Simulation summary

| Crystal | Symmetry | System | Method | Remark | Result | experimental value |
|---|---|---|---|---|---|---|
| Al1 Ni4 Sc1 | #65 | - | optB86b-vdW | - | density of states within about 0.4 eV of the Fermi level 0.682 states/eV per atom | - |
| PtNiRu2 | P4/mmm | - | HSE | - | density of states within about 0.4 eV of the Fermi level 0.998 states/eV per atom; highest zone-centre vibration of the computed cell 244.7 cm⁻¹ | - |
| Se1 Zr1 | #63 | - | r²SCAN+D3(BJ)-ATM+SOC | - | density of states within about 0.4 eV of the Fermi level 0.366 states/eV per atom | - |
| Cr2 Ga1 In1 O8 | #44 | fixed Mo₂InGaO₈ cell | r²SCAN+rVV10 | - | density of states within about 0.4 eV of the Fermi level 0.344 states/eV per atom; spin polarisation near the Fermi level 99.84 %; largest spin moment on one atom 1.605 μB | - |
| Ta2V2AlSn | C2/m | - | LDA | - | density of states within about 0.4 eV of the Fermi level 0.849 states/eV per atom | - |
| Nb2 S3 V1 | #155 | - | r²SCAN | - | density of states within about 0.4 eV of the Fermi level 0.675 states/eV per atom; energy of mixing from NbS and VS in the P-6m2 structure 19.50 meV/atom | - |
| Se4 Ta3 V3 | #38 | - | HSE | - | density of states within about 0.4 eV of the Fermi level 0.612 states/eV per atom | - |
| Ag1 Au1 | #51 | - | BEEF-vdW | - | density of states within about 0.4 eV of the Fermi level 0.287 states/eV per atom | - |
| Sb2 Si2 Ta1 V1 | #99 | - | GGA-PBEsol | - | density of states within about 0.4 eV of the Fermi level 0.292 states/eV per atom | - |
| half-Heusler MgPtSb | F-43m | - | LDA | - | density of states within about 0.4 eV of the Fermi level 0.418 states/eV per atom | - |
| Co1 Sc4 | #2 | - | BLYP | - | density of states within about 0.4 eV of the Fermi level 1.244 states/eV per atom | - |
| Zr2VCr | R-3m | on the lattice of Zr2VMo | r²SCAN | - | density of states within about 0.4 eV of the Fermi level 0.958 states/eV per atom; spin polarisation near the Fermi level -37.67 %; highest zone-centre vibration of the computed cell 205.4 cm⁻¹; largest spin moment on one atom 3.147 μB | - |
| Cr1 Li3 Mo2 O6 | #12 | - | vdW-DF-C09 | not the ground state | density of states within about 0.4 eV of the Fermi level 0.214 states/eV per atom; spin polarisation near the Fermi level -18.53 %; largest spin moment on one atom 1.826 μB | - |
| Cr4 V1 Zr1 | #216 | - | HSE03 | - | density of states within about 0.4 eV of the Fermi level 0.520 states/eV per atom; shear modulus (Hill average) 60.38 GPa; Young's modulus (Hill average) 166.6 GPa; highest zone-centre vibration of the computed cell 405.1 cm⁻¹; energy of mixing from ZrCr2 and VCr2 in the Fd-3m structure 22.89 meV/atom; Poisson's ratio (Hill average) 0.379 | - |
| Mo1 O5 V1 | #85 | - | LDA+SOC | - | density of states within about 0.4 eV of the Fermi level 0.232 states/eV per atom; largest spin moment on one atom 0.619 μB; largest orbital moment on one atom, in size 0.028 μB | ordered moment = 0.41 μB (for V, 2 K, neutron powder diffraction) |
| Ni5Sn | Cmmm | - | PBEsol+SOC | - | density of states within about 0.4 eV of the Fermi level 1.462 states/eV per atom | - |
| As1 C2 Zr3 | #194 | - | GGA-PBEsol | - | density of states within about 0.4 eV of the Fermi level 0.363 states/eV per atom; shear modulus (Hill average) 109.8 GPa; Young's modulus (Hill average) 276.3 GPa; elastic constant C11 298.7 GPa; elastic constant C12 127.2 GPa; elastic constant C13 134.2 GPa | - |
| 1T-PtTe₂ | - | - | rMS-RPBEl | - | density of states within about 0.4 eV of the Fermi level 0.389 states/eV per atom | - |
| Ag1 Ca4 Pd4 Zn1 | #12 | - | r²SCAN+D3(BJ) | - | density of states within about 0.4 eV of the Fermi level 0.359 states/eV per atom; energy of mixing from Ca2Pd2Zn and Ca2Pd2Ag in the Immm structure -5.161 meV/atom | - |
| Ag3 Co1 Pd2 Sc3 Zn3 | #44 | - | GGA-PBEsol | - | density of states within about 0.4 eV of the Fermi level 0.588 states/eV per atom; spin polarisation near the Fermi level -3.46 %; highest zone-centre vibration of the computed cell 250.4 cm⁻¹; largest spin moment on one atom 0.569 μB; energy of mixing from ScPdAgZn and ScCoAgZn in the F-43m structure -4.939 meV/atom | - |
| VMo | Pm-3m | - | WC | - | density of states within about 0.4 eV of the Fermi level 0.839 states/eV per atom; energy of mixing from Mo and V in the Im-3m structure -122.4 meV/atom | - |
| Co2 Ni2 Ru1 | #12 | - | PBEsol+SOC | - | density of states within about 0.4 eV of the Fermi level 1.342 states/eV per atom; largest spin moment on one atom 1.680 μB; largest orbital moment on one atom, in size 0.078 μB | - |
| Hf3 Se5 Te3 Zr1 | #156 | - | rev-vdW-DF2 | - | density of states within about 0.4 eV of the Fermi level 0.230 states/eV per atom | - |
| Ag8 In3 Sn1 | #44 | - | GGA-PBEsol | - | density of states within about 0.4 eV of the Fermi level 0.277 states/eV per atom; shear modulus (Hill average) 29.13 GPa; Young's modulus (Hill average) 79.10 GPa; highest zone-centre vibration of the computed cell 159.9 cm⁻¹; energy of mixing from Ag2In and Ag2Sn in the Cmcm structure -3.003 meV/atom; Poisson's ratio (Hill average) 0.358 | - |